Calculated properties

r²SCAN run on tetragonal Ti8CN4 (space group P-4m2), dilute Cr solute finished: solution energy of Cr = 0.99 eV, enthalpy of solution of Cr at saturation = 0.99 eV, Cr-induced volume change per dopant atom = -1.8 Å^3
r2SCAN+rVV10 run on Mg3MoN4 (space group Pmn21) finished: E_form = -1.03 eV per atom
r²SCAN run on cubic Mo6GaGe (space group Pm-3) finished: E_form = -0.18 eV per atom
r²SCAN run on orthorhombic PdAs2 (space group Pnnm) finished: volume = 18.8 Å³/atom; vs measured: PdAs2 (Pa-3): volume 17.87 Å³/atom (diffraction)
the study of doping limits (r2SCAN, against HSE06's band edges) run on monoclinic Ag2CdGeS4 (space group Pc) finished: EC − EF at the n-type doping limit = 0.39 eV
r²SCAN run on tetragonal Nb3Si (space group I-4), (130) slab finished: work function φ = 4.09 eV
r²SCAN run on orthorhombic TiCoNi2 (space group Amm2) (remark: 33% if the elements aren't told apart) finished: percentage of total facet area from the dominant form in the equilibrium morphology = 23 %
r²SCAN run on tetragonal Ti2NbGe2 (space group P4/mbm), interstitial H atom finished: binding energy Eb of one inserted H atom = 0.69 eV, relaxation volume of one H interstitial = 1.6 Å^3, change in total magnetic moment of the cell on adding one H atom = 0.00 Bohr magnetons
HSE06 run on Ag8InAl7O16 (space group P-3m1) finished: E_form = -1.87 eV per atom
HSE06 run on monoclinic HoMoO4Cl (space group C2/m) (remark: 4f levels left out) finished: calculated E_gap = 3.76 eV
r2SCAN+rVV10 run on orthorhombic SrSc2Te4 (space group Pnma) finished: shear modulus of elasticity = 26 GPa, elastic modulus = 67 GPa
r2SCAN+U run on cubic PrCrF6 (space group Fm-3m) (remark: 4f moments left out) finished: largest site-resolved magnetic moment = 2.41 Bohr magnetons, spontaneous magnetization = 0.00 T, energy gain of the FM state over the most stable alternative spin configuration = -1 meV per magnetic atom
r2SCAN+U (on a learned potential's structures, which DFT didn't relax again where its forces were small, with any size correction from that potential's own relaxations) run on orthorhombic KFeF4 (space group Cmcm) finished: migration energy for vacancy-mediated F diffusion along the most favorable pathway = 0.212 eV
r²SCAN run on tetragonal CaTi3N (space group P4/mmm), (111) slab finished: surface energy γ = 0.76 J/m^2
a hydrogen-like model (on r2SCAN's band mass) run on Cu2HgSnSe3S (space group Cm), interstitial Mg (remark: a hydrogen-like estimate) finished: donor ionisation energy (EC − ED) = 0.01 eV, depth ΔE of the deepest defect level from the closer of Ec and Ev = 0.02 eV
r²SCAN run on tetragonal FeAlSn (space group I4mm) finished: volume = 15.7 Å³/atom